Simulation summary

gamma-cuprous bromide (F-43m), P = 2 GPa | DD-r²SCANH (remark: doubtful: differences from other cells or methods may come from unequal k-meshes, smearings or other settings) | calculated smallest direct gap 1.974 eV; vs observed: CuBr (γ, cubic, F-43m) at ambient pressure: band gap = 3.08 eV (direct, at low temperature)
SnPbS2 (R3m) | TASK | calculated smallest direct gap 1.808 eV
TaSr2NO3 (Cmcm), under biaxial strain of -2.4% in the (010) plane | DFT-r2SCAN | calculated smallest direct gap 1.270 eV
w-boron arsenide | DFT-PBEsol | calculated smallest direct gap 2.137 eV; vs observed: BAs (zinc blende, F-43m): smallest direct gap = 4.12 eV (300 K, spectroscopic ellipsometry)